First-principles data

crystal & space group & case & theory & result & experimental value \\
\hline
Ca4P2O & I4/mmm & (101) surface, ending in CaO over Ca and, on the other side, ending in Ca over P & r2SCAN meta-GGA & average surface energy 0.81 J/m²; mean tensile surface stress τ (in-plane average) 0.4 N/m & - \\
γ-TeO2 & P212121 & - & r2SCAN meta-GGA & ΔE$_{f}$ -1.1 eV per atom & TeO2 (P41212): formation enthalpy -322.7 kJ/mol \\
SrPt2 & Fd-3m & (100) surface, ending in half a plane of Pt over Sr & r2SCAN meta-GGA & mean tensile surface stress (τ$_{11}$ + τ$_{22}$)/2 1.7 N/m & - \\
Ba$_{4}$TiN$_{4}$ & P$\bar{1}$ & S$_{N}$, site multiplicity 2, Wyckoff letter i, coordinates 0.08, 0.64, 0.14 & r2SCAN with HSE06 band edges & N$_{unpaired}$ (q = +1) 0.00; N$_{unpaired}$ (q = 0) 1 & - \\